Calculated properties

compound; symmetry; case; experiment; functional; calculated smallest valence-to-conduction band gap at the same k-point [eV]
AlBP₂; R3m, rhombohedral; (112̄0) plane strained biaxially by -1.5%; -; DFT (PBE); 1.331
half-Heusler NiScSb; F4̄3m, cubic; -; -; r2SCAN meta-GGA; 1.390
Al₃GaAs₄; P4̄m2, tetragonal; -; Ga0.25Al0.75As (alloy, F-43m): smallest direct gap = 2.42 eV (300 K, Schottky barrier photoresponse); GW (G0W0 from PBE); 1.891
rocksalt CaO; -; uniaxial [111] strain of +1.6%, laterally clamped; unstrained CaO (NaCl structure, Fm-3m): smallest direct gap = 6.88 eV (2 K, at X); PBE0@PBE; 6.754
vacancy-ordered double perovskite Cs₂TeBr₆; -; -; -; SCAN; 2.408
zinc-blende BeSe; F-43m; +0.75% uniaxial strain along [111]; unstrained BeSe (zincblende, F-43m): smallest direct gap = 5.5 eV (direct gap at zone centre); DFT-LDA; 4.339
CaF₂; Fm3̄m, cubic; in the CdF₂ lattice; unstrained CaF2 (fluorite, Fm-3m): smallest direct gap = 11.7 eV (single crystal, Γ15-Γ1 interband transition, above exciton peak, reflection spectra); HSE06 hybrid DFT; 9.940
AlIn₂N₃; I4̄m2, tetragonal; -; -; HSE06@PBE; 1.493
γ-CuBr; F-43m; -; band gap = 2.94 eV (298 K); GW (G0W0 from PBE); 1.294
SiSe2; P3221; -; -; HSE06@PBE; 2.471
zincblende BP; F4̄3m, cubic; -; BP (F-43m): smallest direct gap = 4.25 eV (film, photo- and electroreflectance); PBEsol+D3(BJ); 3.412
wurtzite AlN; P6₃mc, hexagonal; (0001) plane strained biaxially by +3%; unstrained AlN (adamantine, P63mc): band gap = 6.2 eV (300 K); GW (G0W0 from PBE); 5.134
α-GeTe; R3m; +1% biaxial strain in the (0001) plane; -; DFT (PBEsol); 0.461
B₂NP; P4̄m2, tetragonal; -; -; HSE06@PBE; 1.371
hexagonal ZnS; -; uniaxial strain ε = +0.8% along [0001]; unstrained ZnS (2H, P63mc): band gap = 3.91 eV (2 K, gap at Gamma); HSE06@PBE; 3.432
Sr₂NH; R3̄m, rhombohedral; -; -; HSE06@PBE; 2.961